Formula & Space group & Case & expt. & Functional & Remark & Result \\
\hline
NbPtSe4 & P2/m & - & - & GFN1-xTB (tight binding) & - & density of states within about 0.2 eV of the Fermi level 1.082 states/eV per atom; shear modulus (Hill average) 21.96 GPa; Young's modulus (Hill average) 59.37 GPa; Poisson's ratio (Hill average) 0.352 \\
NbSn$_{2}$S$_{3}$Se$_{3}$ & P3m1 & -4.5% biaxial strain parallel to (0001), zero out-of-plane strain & - & PBE+D3(BJ) & - & mean distance to the nearest neighbour 2.560 Å; shortest distance from Sn to its first shell of neighbours 2.526 Å; longest distance from Sn to its first shell of neighbours 2.625 Å \\
MoO$_{3}$ & - & atomically thin sheet, strained -1.2% along both in-plane axes & - & GGA-PBE & - & ionization energy 8.4 eV \\
HfWO$_{5}$ & Pmn2$_{1}$ & under uniaxial strain of -1.5% in the [100] direction & - & SevenNet-0+D3(BJ) (machine-learned potential) & - & volume 14 Å³/atom \\
NbWMoS$_{6}$ & Cm & (010)-plane biaxial strain: +1.5% & - & r2SCAN+D3(BJ) & - & lattice constant a 12.37 Å; lattice constant b 3.219 Å; lattice constant c 9.738 Å; density 5.582 g/cm³; mean distance to the nearest neighbour 2.416 Å; shortest distance from Mo to its first shell of neighbours 2.412 Å \\
TiTaGe$_{2}$ & Amm2 & - & - & GGA-PBEsol & - & lattice constant a 8.406 Å; lattice constant c 5.115 Å; density 9.639 g/cm³; mean distance to the nearest neighbour 2.698 Å \\
white tin (Sn) & - & +3% biaxial strain parallel to (001), zero out-of-plane strain & unstrained Sn (I41/amd): band gap 0 eV (a metal, no gap) & TPSS & - & theoretical band gap 0.0 eV \\
Li$_{2}$BiSbO$_{6}$ & R3 & (0001)-plane biaxial strain: +0.8% & - & DFT-LDA & - & theoretical smallest direct gap 1.656 eV \\
K2AgNiF6 & Fm-3m & - & - & SevenNet-0 (machine-learned potential) & - & shear modulus (Hill average) 14.01 GPa; Young's modulus (Hill average) 39.14 GPa; elastic constant C11 80.77 GPa; elastic constant C12 54.32 GPa; elastic constant C44 14.56 GPa \\
BaPbSn$_{2}$S$_{4}$ & C2/m & (010)-plane biaxial strain: +1.5% & - & GGA-PBEsol & - & lattice constant a 14.09 Å; lattice constant b 4.162 Å; lattice constant c 7.512 Å; density 5.450 g/cm³; mean distance to the nearest neighbour 2.851 Å; shortest distance from Pb to its first shell of neighbours 2.963 Å \\
SnCd$_{3}$Se$_{3}$Te & P4mm & - & - & DFT-LDA & - & formation energy -0.4 eV/atom \\
ordered Sn$_{0.5}$Ge$_{0.25}$Si$_{0.25}$ & Pmm2 & +1.5% biaxial strain parallel to (100), zero out-of-plane strain & - & revPBE+D3(BJ) & - & density of states within about 0.2 eV of the Fermi level 0.062 states/eV per atom \\
tetragonal SrZrO$_{3}$ & - & - & - & HSE & - & theoretical band gap 5.2 eV \\
MnFeCo$_{6}$ & P4/mmm & - & - & PET-OMat-S (machine-learned potential) & - & volume 11 Å³/atom \\
Ta$_{2}$W$_{2}$Mo & I4mm & (001)-plane biaxial strain: +3% & - & BLYP & doubtful: the differences between the cells may be largely numerical noise or rounding & density of states within about 0.2 eV of the Fermi level 0.577 states/eV per atom \\
VAlCSi & R3m & - & - & GGA-PBE & - & density 4.095 g/cm³; mean distance to the nearest neighbour 2.170 Å; lattice constant a 2.948 Å; lattice constant c 19.08 Å; mean distance from the V site to its 3 nearest neighbours 2.073 Å \\
BiSbS$_{3}$ & - & atomically thin sheet, strained +2.4% along both in-plane axes & - & GGA-PBE & - & theoretical smallest direct gap 1.375 eV \\
FeCl$_{3}$ & Pm-3m & external pressure of 8 GPa & FeCl3 (R-3) at ambient pressure: ordered moment 4.3 μB (for Fe, 4.2 K, neutron diffraction) & GGA-PBE & - & largest spin moment on one atom 3.460 μB \\
BiFeO$_{3}$ & R3c & (0001)-layered antiferromagnetic order & BiFeO3 (rhombohedrally distorted perovskite, R3c): ordered moment 4.11 μB (single crystal, for Fe) & r²SCAN & - & largest spin moment on one atom 3.944 μB \\
Ruddlesden–Popper Ba$_{3}$Sn$_{2}$O$_{7}$ & - & - & - & GGA-PBE & doubtful: it includes the strain energy of another functional's geometry & formation energy -2.2 eV/atom \\
CuPt-ordered In$_{0.5}$Ga$_{0.5}$P & - & (0001)-plane biaxial strain: -1.5% & - & GFN1-xTB (tight binding) & - & volume 24 Å³/atom \\
Sr2TiNbO6 & P4/mmm & - & - & DFT-LDA & doubtful: it includes the strain energy of another functional's geometry & formation energy -3.4 eV/atom \\
VNbO4 & Cmmm & - & - & r2SCAN+rVV10 & - & density of states within about 0.2 eV of the Fermi level 0.403 states/eV per atom; spin polarisation near the Fermi level 89.12 %; largest spin moment on one atom 1.697 μB \\
CdS & P63mc & on the lattice of CdSe & - & GGA-PBEsol & - & lowest optical phonon at the zone centre (negative if imaginary) 52.88 cm⁻¹ \\
SrB$_{12}$Si & P4/mmm & - & - & GGA-PBE & - & theoretical band gap 0.2 eV \\
Ba$_{3}$HfTi$_{2}$O$_{9}$ & P4mm & - & - & MACE-MPA-0 (machine-learned potential) & - & volume 14 Å³/atom \\
Pr$_{2}$MgSnO$_{6}$ & P4/mmm & - & - & MACE-MPA-0 (machine-learned potential) & - & volume 13 Å³/atom \\
Ba3Au2 & R-3 & +2% biaxial strain in the (0001) plane & - & DFT-LDA & - & theoretical band gap 0.0 eV \\
Mn$_{3}$Pd$_{20}$P$_{6}$ & Fm-3m & - & a = 11.956 Å & GGA-PBE & - & lattice constant a 12.07 Å \\
EuSrHfZrO$_{6}$ & F-43m & external pressure of 4 GPa & - & r²SCAN & - & volume 14 Å³/atom \\
ordered In$_{0.5}$Ga$_{0.5}$As & P3m1 & (10-10)-plane biaxial strain: -3% & - & PET-OMat-S (machine-learned potential) & without LO-TO splitting & highest zone-center phonon frequency 246 cm-1 \\
Al$_{3}$B$_{5}$C & Amm2 & (001)-plane biaxial strain: -1.5% & - & DFT-LDA & - & density of states within about 0.2 eV of the Fermi level 0.167 states/eV per atom \\